Calculated properties

formula	symmetry	case	theory	result	lab value
BaMoO4	I41/amd	-	PBEsol	low-frequency dielectric constant 8	BaMoO4 (I41/a): static permittivity 8.6 (polycrystal, microwave dielectric measurement)
monoclinic C₁₀H₂₄N₂NiO₆	C2, no. 5	at p = 3 GPa	r2SCAN+rVV10	lowest zone-centre optic mode frequency (negative when imaginary) -53.47 cm-1	-
hexagonal KS	P6₃/mmc, no. 194	hexagonal wurtzite as starting point	PBEsol	heat of formation -0.2 eV/atom	K2S2 (P-62m): formation enthalpy -432 kJ/mol (powder, 298.15 K, National Bureau of Standards selected value from evaluated thermochemical measurements)
rhombohedral GeI₃	R-3, no. 148	biaxially strained by +3% in the (10-10) plane	HSE06+D3	calculated minimum direct band gap 3.025 eV; elastic strain energy 1.637 meV per atom; half-trace of the in-plane stress tensor (compression negative) 0.190 GPa	-
LaCuSe	P4/nmm	on the lattice of LaAuSe	r2SCAN	calculated electronic band gap 0.0 eV	-
triclinic C₄H₅N₃O₂	P1, no. 1	at p = 1 GPa	HSE06+D3	calculated electronic band gap 3.2 eV	-
monoclinic Al₂Co₃Ni	Cm, no. 8	(100)-plane biaxial strain: +1.6%, cell clamped out of plane	r2SCAN	calculated electronic band gap 0.0 eV	-
tetragonal AuTa	P4/mmm, no. 123	-	HSE06	bulk modulus B0 210 GPa	-